Calculated properties

Measurements on CrCl2 (Pnnm) find a volume of 23.00 Å³/atom (diffraction). Within BLYP, CrCl2 (Pnnm) (remark: it relaxed far from the starting structure) is found to have an average volume per atom of 75.0 Å³/atom.

SrCu2O2 (I41/amd) was studied in RPBE, where its average volume per atom equals 15.8 Å³/atom.

As measured, HfB2 (P6/mmm) has a volume of 9.90 Å³/atom (diffraction). Within PET-MAD (a learned potential that was trained on r2SCAN), at its own relaxed structure and not DFT's, AlB2-type HfB2 (P6/mmm, No. 191) is found to have an average volume per atom of 9.8 Å³/atom.

Re4Si7 (Cm, No. 8) was studied in vdW-DF-cx, where its average volume per atom equals 13.7 Å³/atom.

Within HSE06+D3, ThCr2Si2-type BaPd2As2 (I4/mmm, No. 139) is found to have an average volume per atom of 19.7 Å³/atom.

Experimentally, Li2O (Fm-3m) has a volume of 8.23 Å³/atom (diffraction). Li2O (Fm-3m) was studied in HSE06, where its average volume per atom equals 8.0 Å³/atom.

In experiments on CoSb2O6 (P42/mnm), the volume is 11.14 Å³/atom (diffraction). CoSb2O6 (P42/mnm) was studied in BLYP, where its average volume per atom equals 12.1 Å³/atom.

When CaMgSi (Pnma) is measured, the volume is 22.68 Å³/atom (100 K, diffraction). Within rVV10, CaMgSi (Pnma, No. 62) is found to have an average volume per atom of 22.8 Å³/atom.